First-principles data

We ran DFT (PBE) on Hf2NbSe6 in Immm and found that its computed bandgap energy is 0.00 eV. When InSb is calculated with r2SCAN meta-GGA (remark: doubtful: the gap is so narrow that the bands may be crossed or inverted), the computed bandgap energy is 0.02 eV. Experimentally, it has a band gap of 0.18 eV (cubic, 300 K). When GeSiO4 in P63 (in the unit cell of SnSiO4) is calculated with HSE06@PBE, the computed bandgap energy is 5.25 eV. We ran DFT-LDA on Pb2SeTe in R-3m ((0001) in-plane biaxial strain of +2%, no out-of-plane cell relaxation) and found that its computed bandgap energy is 0.44 eV. Experimentally, unstrained PbSe0.5Te0.5 (alloy, Fm-3m) has a band gap of 0.3 eV (300 K, optical gap). When PtTeSe in P3m1 is calculated with optB88-vdW, the computed bandgap energy is 0.00 eV. We ran DFT (PBEsol) on TaNbC2 in R-3m (at p = 1.5 GPa) and found that its computed bandgap energy is 0.00 eV. When TiTaNbN3 in P3m1 is calculated with RPBE, the computed bandgap energy is 0.00 eV. When In3AlSb4 in Cm (Cm-ordered, unlike-pair fraction 42%) is calculated with optB88-vdW, the computed bandgap energy is 0.00 eV. When Cd6S3SeTe2 in P3m1 (+1.5% [11-20] uniaxial strain) is calculated with r²SCAN+D3(BJ), the computed bandgap energy is 0.25 eV. We ran r²SCAN+D3(BJ) on CdHgBr4 in P-4m2 (+1.5% biaxial strain in the (001) plane, other dimensions held) and found that its computed bandgap energy is 2.17 eV. When HfZrN2 in P-6m2 is calculated with HSE06 hybrid DFT, the computed bandgap energy is 0.00 eV. When BeLa2P2Te in P-6m2 is calculated with GW (G₀W₀@PBE), the computed bandgap energy is 2.19 eV. When Ti2VSnSe8 in P-3m1 (-3.6% (0001) biaxial strain) is calculated with PBE+D3(BJ), the computed bandgap energy is 0.00 eV. When anatase HfO2 in I41/amd is calculated with DFT-LDA, the computed bandgap energy is 4.46 eV. In experiments on HfO2 (phase not stated), the band gap is 5.8 eV (approximate value). When HfTiO4 in P21/c (-2% [100] uniaxial strain) is calculated with DFT (PBE), the computed bandgap energy is 2.23 eV. Measurements on HfTiO4 (orthorhombic, Pbcn) find an optical gap of 3.42 eV (film, annealed, indirect allowed transition, XPS Hf:Ti 0.38:0.62, optical absorption). We ran DFT (PBEsol) on Y4IrCuZn2 in R-3m and found that its computed bandgap energy is 0.00 eV. When WMoS2Se2 in P3m1 (-1% [11-20] uniaxial strain) is calculated with GFN1-xTB (tight binding), the computed bandgap energy is 0.19 eV. In experiments on WMoS2Se2 (alloy, P63/mmc), the optical gap is 1.74 eV (nanostructure, UV-Vis absorbance). When orthorhombic perovskite BaTiO3 (-0.5% (001) biaxial strain) is calculated with DFT (PBE), the computed bandgap energy is 2.34 eV. In the lab, unstrained BaTiO3 (tetragonal, P4mm) shows a band gap of 3.3 eV. We ran HSE06@PBE on hexagonal LiO and found that its computed bandgap energy is 4.22 eV. In the lab, it shows an optical gap of 3.0 eV (powder, 295 K, UV/Vis diffuse reflectance). When TiGeO4 in Cmmm is calculated with PBEsol0, the computed bandgap energy is 3.45 eV. We ran DFT (PBE) on YCrO3 in Pnma (strained +3.6% in shear between [100] and [001]) (remark: not the ground state) and found that its computed bandgap energy is 1.29 eV. We ran DFT (PBE) on Ba2SrZrTi2O9 in Cmmm and found that its computed bandgap energy is 2.07 eV. When a freestanding sheet of CrNbTe4 (ε_biax = +1% in plane) is calculated with DFT (PBE), the computed bandgap energy is 0.00 eV. When TiSiC2 in P3m1 (-3% uniaxial strain along [0001], other dimensions held) is calculated with HSE06 hybrid DFT, the computed bandgap energy is 2.07 eV. We ran r²SCAN+rVV10 on CdGe2Cl6 in P-3m1 and found that its computed bandgap energy is 2.83 eV. We ran HSE06@PBE on Si2N2O in Cmc21 (+1.5% shear strain between [001] and [100]) and found that its computed bandgap energy is 6.39 eV. We ran DFT (PBEsol) on RhCo in R-3m (under uniaxial strain of +1.6% in the [0001] direction, other dimensions fixed) and found that its computed bandgap energy is 0.00 eV. When Mg4ZnCdO6 in Pm (+0.5% (001) biaxial strain) is calculated with PBE0, the computed bandgap energy is 4.81 eV. We ran HSE06@PBE on a freestanding sheet of Al2SeS (ε_biax = +1% in plane) and found that its computed bandgap energy is 2.77 eV. When Ge3C2 in Imm2 (in the unit cell of Si3C2) is calculated with rev-vdW-DF2, the computed bandgap energy is 0.00 eV. We ran DFT (PBE) on In3GaP2As2 in Cm (+0.8% (010) biaxial strain) and found that its computed bandgap energy is 0.00 eV. When HgBr2 in P42/nmc (-1% (001) biaxial strain) is calculated with GW (G₀W₀@PBE), the computed bandgap energy is 2.42 eV. As measured, unstrained HgBr2 (Cmc21) has a band gap of 3.5 eV.